Simulation summary

Cd4HgSeTe4 (Imm2), (010) surface, 11.4 Å film / TASK / EA: 3.91 eV
Co3PtCu3 (R3m) / PBEsol (remark: without LO-TO splitting) / maximum zone-center phonon frequency (no LO-TO splitting): 281 cm⁻¹
Sr4Ti3O10 (I4/mmm), Ga substituting for Ti (site 2 of 2), 8.33% Ga / GAM / calculated maximum bandgap in the neighbourhood of the Fermi energy: 1.874 eV / calculated gap between the highest occupied and lowest unoccupied levels: 0.000 eV [experiment: Sr4Ti3O10 (I4/mmm): band gap 3.39 eV (film, 49.3 nm, in the basal plane, ellipsometry and reflectivity)]
Cd5HgSe3Te3 (P3m1), P_Se center (site 1 of 3), 1 of 9 replaced / MS-PBEl (remark: doubtful: it includes the strain energy of another functional's geometry) / ΔE_sub: 1.91 eV
In2GeSTe2 (I4mm) / rev-vdW-DF2 / calculated bandgap energy: 0.00 eV
MgY3Ag4 (P4/mmm), V_Ag^{0} center, 32 atoms/cell / rev-vdW-DF2 / electronic density of states near the Fermi level (within about 0.4 eV): 0.798 states/eV per atom
YSeF (P-6m2) / PBEsol / bulk elastic modulus: 100 GPa
Ir2AuZn3 (101) surface (P4/mmm), 11.6 Å slab / LDA / WF: 4.76 eV
tetragonal SrTiO3 (I4/mcm), Pd_Ti center, 1 of 8 replaced / r2SCAN / ΔE_sub: 9.07 eV
TaNb2C3 (100) surface (P4/nmm), 9.4 Å slab / r2SCAN / WF: 3.78 eV
ScAg2Zn (P4mm), (110) surface, 4.7 Å film / N12 (remark: doubtful: it includes the strain energy of another functional's geometry) / surface energy per unit area: 1.05 J m-2
Au3SnSb2 (I4/mmm), Ga substituting for Sn, 1 in 5 / PBEsol+D3(BJ) / electronic density of states near the Fermi level (within about 0.4 eV): 0.437 states/eV per atom
MoCoGa (I4mm) / PET-OMat-S (machine-learned potential) / min. optical phonon freq. at Γ (imag. as negative): 160.6 cm⁻¹
ordered In0.6Ga0.4P (Imm2) / PET-MAD-S 1.6 (machine-learned potential) / Hill shear modulus: 37.86 GPa / aggregate Young's modulus Y (VRH): 96.13 GPa / νH: 0.270 / Vickers hardness (empirical model): 5.716 GPa / longitudinal acoustic velocity (polycrystalline average): 5.146 km s⁻¹ / vt (polycrystal): 2.890 km s⁻¹
NbRhPtZn (I-4m2), neutral Zn-on-Pt antisite, 32-atom cell / PBEsol / electronic density of states near the Fermi level (within about 0.4 eV): 0.484 states/eV per atom
Ca3Ga4Al2 (C2/m) / PBEsol / electronic density of states near the Fermi level (within about 0.2 eV): 0.379 states/eV per atom / Hill shear modulus: 36.46 GPa / aggregate Young's modulus Y (VRH): 88.48 GPa / νH: 0.213 / longitudinal acoustic velocity (polycrystalline average): 5.070 km s⁻¹ / vt (polycrystal): 3.060 km s⁻¹
BaIrPtS2O4 (C2) / r2SCAN / mass per unit volume: 6.779 g/cm3 / mean nearest-neighbour (NN) spacing: 2.124 angstrom / length of lattice vector a: 5.643 angstrom / cell length b: 9.563 angstrom / cell length c: 5.972 angstrom / interaxial angle β in the conventional cell: 97.05 deg
ordered NaBr0.25I0.75 (Pm-3m), V_Br^{0} center, 32 atoms/cell / r2SCAN / average outward movement of the atoms coordinating the defect site: 0.103 angstrom / maximum host-atom displacement Δr_max: 0.103 angstrom
LiNi2Si, film with its surfaces parallel to the (110) planes, thickness t ≈ 10 Å / rMS-RPBEl / electronic density of states near the Fermi level (within about 0.2 eV): 0.543 states/eV per atom
Na4AgI5 (R-3m) / PET-OMat-S (machine-learned potential) / min. optical phonon freq. at Γ (imag. as negative): 21.34 cm⁻¹
Sn8Si7C (P1), neutral Sn vacancy (site 2 of 8), 32-atom cell / HSE06 / electronic density of states near the Fermi level (within about 0.4 eV): 0.198 states/eV per atom
MoCo3Ni4 (100) surface (I4/mmm), 6.9 Å slab / SevenNet-l3i5 (machine-learned potential) / surface energy per unit area: 2.41 J m-2
InAl4AsPSb3 (Cm) / optB88-vdW (remark: doubtful: it includes the strain energy of another functional's geometry) / energy of mixing ΔE_mix (reference states: InAl4As2Sb3 and InAl4P2Sb3, both in space group Cm): 0.365 meV/atom
Nb3TaVN5 (Cm) / MACE-MPA-0 (machine-learned potential) / enthalpy of formation: -1.01 eV per atom
CaHSBr (11-20) surface (P63mc), 10.8 Å slab / LDA / EA: 2.55 eV
Ba6RhSb2 (P31m), C_i^{0} center, 27 atoms/cell / SOGGA / electronic density of states near the Fermi level (within about 0.4 eV): 0.733 states/eV per atom
Hg2Zn5Se7 (Imm2), V_Se^{0} center (site 3 of 4), 28 atoms/cell / HSE06 / average outward movement of the atoms coordinating the defect site: -0.129 angstrom / maximum host-atom displacement Δr_max: 1.135 angstrom
NbWMoCo5 (Amm2) / PBEsol / length of lattice vector a: 4.172 angstrom / cell length b: 5.190 angstrom / cell length c: 8.982 angstrom
lambda-MnO2 (001) surface, 6.0 Å slab / vdW-DF2 (remark: not the ground state) / WF: 6.19 eV [experiment: MnO2 (β, P42/mnm): work function 5.38 eV (pyrolytic, high vacuum after heat treatment)]
HgSbAs (11-20) surface (R3m), 3.9 Å slab / HSE06 / WF: 4.66 eV
Ti4WRu3 (110) surface (P4/mmm), 10.8 Å slab / PET-MAD-S 1.6 (machine-learned potential) / surface energy per unit area: 2.83 J m-2
CaSi3 (I4/mmm), Sc_Ca center (17-fold site), 1 of 16 replaced / r2SCAN / length of lattice vector a: 7.198 angstrom / cell length c: 11.28 angstrom / average of the 17 shortest interatomic distances from the doping site: 3.303 angstrom / relative change in mean atomic volume: -1.375 %